Calculated properties

- NiRhVTa5 [P1, #1], ordering with P1 symmetry, 58% of pairs unlike: LDA computed band gap 0.00 eV
- PbMgBa6O2 [Fm-3m, #225], (001)-plane biaxial strain: +1%: LDA density of states within about 0.2 eV of the Fermi level 0.954 states/eV per atom, energy relative to the unstrained cell 1.205 meV/atom, mean in-plane stress, positive in tension 0.601 GPa
- MoTa3N2 [P3m1, #156]: GAM density of states within about 0.4 eV of the Fermi level 0.539 states/eV per atom
- RhPt2Cu4Ni [I4/mmm]: r2SCAN computed band gap 0.00 eV
- WScN3 [C2/m, #12]: MACE-MPA-0 (machine-learned potential) (remark: doubtful: it relaxed to a cell whose proportions differ from the given one's by over 8%; without LO-TO splitting) highest zone-center phonon 864 cm-1
- Y3PSb2 [P-3m1]: PBEsol bulk modulus 73 GPa
- CuGaSnSe4 [I-4]: HSE03 computed smallest direct gap 1.388 eV
- Ta2GaSi [P63/mmc]: PET-OMAD-S (machine-learned potential) volume 17.1 Å³/atom
- Al3CoTi4 [Cm, #8], (001)-plane biaxial strain: -1%: r2SCAN longest distance from Al to its first shell of neighbours 3.340 Å, strain normal to the (001) plane 1.219 %
- Zr2WAg [P4/mmm]: LDA volume 18.5 Å³/atom
- FrRbK2Cl4 [P2/m]: PET-MAD-S 1.6 (machine-learned potential) formation energy -2.20 eV/atom
- cubic barium tin oxide: PBEsol volume 14.0 Å³/atom [measured: volume = 13.87 Å³/atom (diffraction)]
- Sc3NiGa3Ge2 [P-62m]: HSE06 bulk modulus 101 GPa
- La2GeI2 [R-3m, #166], under 4 GPa: HSE06 computed smallest direct gap 0.535 eV
- MnNaCs2H6 [P-3m1, #164], 120° spiral spin structure: WC magnetic moment 0.00 μB/atom
- Cd4SeSTe2 [Aem2, #39]: Stillinger-Weber (force field) shear modulus (Hill average) 26.04 GPa, Young's modulus (Hill average) 66.33 GPa, Poisson's ratio (Hill average) 0.274, longitudinal speed of sound in a polycrystal 3.841 km/s, transverse speed of sound in a polycrystal 2.144 km/s, elastic Debye temperature 229.0 K
- Al7Co2Mn2 [C2/m, #12], (001)-plane biaxial strain: -2%: r2SCAN magnetic moment 0.58 μB/atom
- HgCl (mercury(I) chloride) [I4/mmm, #139]: HSE06+D3 electron effective mass 0.62 m_e
- CoSr3N3 [Cmcm, #63]: r2SCAN largest spin moment on one atom 1.488 μB
- Al3CuP2Te2 [P-4m2, #115]: vdW-DF-cx formation energy -0.39 eV/atom
- Mo2S2SeTe [P3m1, #156], (0001)-plane biaxial strain: -2%: r²SCAN+D3(BJ) strain normal to the (0001) plane 0.846 %
- InCu2BS4 [I-4, #82]: WC computed smallest direct gap 1.128 eV
- In4HgSb4Te [R3m, #160]: PET-OMat-S (machine-learned potential) shear modulus (Hill average) 15.78 GPa, Young's modulus (Hill average) 41.31 GPa, elastic constant C11 60.50 GPa, elastic constant C12 24.82 GPa, elastic constant C13 21.48 GPa, elastic constant C33 68.27 GPa
- MnPt4CoNi3 [Imm2]: PBEsol volume 12.9 Å³/atom
- InAlPt [P4/nmm, #129], uniaxial strain ∥ [100]: +2.25%, transverse dimensions constant: r²SCAN-L density of states within about 0.2 eV of the Fermi level 0.397 states/eV per atom, energy relative to the unstrained cell 4.342 meV/atom, uniaxial stress, positive in tension 3.364 GPa
- LiNaH2S2 [Pm, #6]: r2SCAN volume 16.9 Å³/atom
- BTe [Fmm2, #42], [010]–[100] shear strain: +2.25%: HSE06 (remark: doubtful: the k-points may have missed a band edge, or a crossing of bands) computed smallest direct gap 3.191 eV
- In4SrGe3 [P4/mmm, #123]: HSE06 density of states within about 0.2 eV of the Fermi level 0.345 states/eV per atom
- Sn2HgBeAs4 [I-4, #82]: PBEsol volume 24.8 Å³/atom
- Bi2Ba5O2 [P4/mmm, #123]: PBEsol volume 33.1 Å³/atom
- CaB2S4 [I4/m]: PBEsol formation energy -0.91 eV/atom
- Rh (rhodium metal), (110)-plane biaxial strain: +2%: LDA density of states within about 0.2 eV of the Fermi level 1.404 states/eV per atom, mean Fermi velocity 5.739 10⁵ m/s